First-principles data

compound  symmetry  case  measured  theory  remark  result
FeNi2Te4  C2/m  +3% biaxial strain in the (001) plane, other dimensions held  -  CHGNet 0.3.0 (machine-learned potential)  -  lowest optical phonon frequency at Γ (imaginary shown as negative) 42.66 cm^-1
Be2Cd2HgS5  R3m  -  -  GGA-PBEsol  -  ΔH_f -0.60 eV per atom
CaWS4  I4_1/a  -  -  r2SCAN meta-GGA  doubtful  static dielectric constant ε_0 20.2
MgAgCu  P4/nmm  -  -  PET-MAD-S 1.6 (machine-learned potential)  -  ΔH_f -0.08 eV per atom
CuSnS3  R-3  -  -  DFT-LDA  doubtful: it relaxed to a cell whose proportions differ from the given one's by over 8%; without LO-TO splitting  ω_max(Γ) 340 cm^-1
IrRhHgGa  F-43m  -  -  vdW-DF2  without LO-TO splitting  ω_max(Γ) 153 cm^-1
MgS  R3m  -  -  r2SCAN meta-GGA  -  calculated direct band gap 4.143 eV
Ca4AsP11  P1  -  -  HSE06 hybrid DFT  -  calculated direct band gap 1.989 eV
B5N4P  I-4  +0.8% uniaxial strain along [001]  -  r2SCAN meta-GGA  -  mean lateral strain ε_lat -0.146 %
NaGeAs  R3m  on the lattice of NaGeP  -  HSE06 hybrid DFT  -  calculated E_gap 1.08 eV
Nb3Mn  Cmmm  -  -  DFT-LDA  -  electronic density of states near the Fermi level (within about 0.2 eV) 1.078 states/eV per atom; mean carrier speed at the Fermi energy 3.759 10⁵ m/s
Sn7Ge3Pb2  P3m1  -  -  DFT-LDA  -  atomic volume 32.3 A^3/atom
AlB2-type HfB2  P6/mmm  -3% uniaxial strain along [11-20]  -  MN12-SX  -  electronic density of states near the Fermi level (within about 0.2 eV) 0.078 states/eV per atom
K2Ag2TiSe4  C222  -  -  DFT-LDA  -  calculated direct band gap 1.353 eV
Sc4In2C  I4/mmm  -  -  SOGGA  -  electronic density of states near the Fermi level (within about 0.2 eV) 0.665 states/eV per atom
La2AuGe  Amm2  -  -  HISS  without LO-TO splitting  ω_max(Γ) 148 cm^-1
antiperovskite Sc3InN  Pm-3m  -3.6% uniaxial strain along [110]  unstrained Sc3InN (Pm-3m): volume 17.60 Å³/atom (diffraction)  HISS  -  atomic volume 17.1 A^3/atom
Mg2Cd3Se5  I-4m2  +0.5% biaxial strain in the (001) plane  -  HSE06 hybrid DFT  -  calculated direct band gap 2.236 eV
HfOs4Pt  F-43m  -  -  LAK  -  calculated E_gap 0.00 eV
AgNiZn2  P4/mmm  on the lattice of RhNiZn2  -  SOGGA  -  electronic density of states near the Fermi level (within about 0.2 eV) 0.405 states/eV per atom; mean carrier speed at the Fermi energy 7.430 10⁵ m/s; largest atomic spin magnetic moment 0.000 μ_B
NaAgCdGeO4  I-4  -  -  HSE06 hybrid DFT  -  lowest optical phonon frequency at Γ (imaginary shown as negative) 55.74 cm^-1
ScAlGe  P-62m  -  -  PET-OMat-S (machine-learned potential)  -  bulk elastic modulus 83 GPa
TlCdInI3Br3  P1  -  -  optB88-vdW  -  energy relative to the composition-weighted average of TlCdInBr6 and TlCdInI6 in their P312 forms -2.655 meV atom⁻¹
NiCo2Si3  P4/mmm  -  -  GGA-PBEsol  -  ρ 6.840 g/cm^3; average nearest-neighbor distance 2.387 angstrom; cell parameter a 2.783 angstrom; unit-cell edge length c 8.176 angstrom; ⟨d⟩ from the Ni site to its 14 NNs 2.568 angstrom